## orthorhombic TiGeSi (F222), uniaxial strain ∥ [001]: -1%
PET-OMat-S (machine-learned potential) results
volume per atom: 15.1 Å³/atom

## Fe2Pt2SnSb (R3m)
DFT-PBEsol results
volume per atom: 18.7 Å³/atom

## trigonal dimagnesium silicate (P-3m1), input structure in space group C2/m
SevenNet-l3i5 (machine-learned potential) results
volume per atom: 11.2 Å³/atom
experimental value: Mg2SiO4 (Pnma): volume = 10.36 Å³/atom (295 K, diffraction)

## sinoite (disilicon dinitride oxide), 16 GPa
SCAN results
volume per atom: 10.3 Å³/atom
experimental value: Si2N2O (Cmc21) at ambient pressure: volume = 11.70 Å³/atom (diffraction)

## orthorhombic YRe2SiC (Cmcm), (001) in-plane biaxial strain of -2%
SevenNet-0 (machine-learned potential) results
volume per atom: 15.5 Å³/atom

## orthorhombic CoAgCu (Imm2), 3 GPa
DFT-PBEsol results
volume per atom: 12.7 Å³/atom

## defect chalcopyrite cadmium aluminum sulfide (I-4), 2 GPa
MACE-MPA-0 (machine-learned potential) results
volume per atom: 22.2 Å³/atom
experimental value: CdAl2S4 (I-4) at ambient pressure: volume = 22.82 Å³/atom (diffraction)

## Mg3CuO4 (Pm-3m)
DFT-PBE results
volume per atom: 9.6 Å³/atom

## hexagonal boron nitride (P6_3/mmc), atoms initially in the NiAs-type arrangement
GFN1-xTB (tight binding) results
volume per atom: 5.6 Å³/atom
experimental value: BN (F-43m): volume = 5.91 Å³/atom (diffraction)

## Ga4Se3S (P3m1), -3.6% biaxial strain in the (0001) plane
PBE+D3(BJ) results
volume per atom: 22.5 Å³/atom

## monoclinic Pb2CGe (Cm)
SevenNet-l3i5 (machine-learned potential) results
volume per atom: 25.9 Å³/atom

## rhombohedral ordered Sn0.2Ge0.8 (R3m), (010) in-plane biaxial strain of +2.4%
SCAN results
volume per atom: 26.2 Å³/atom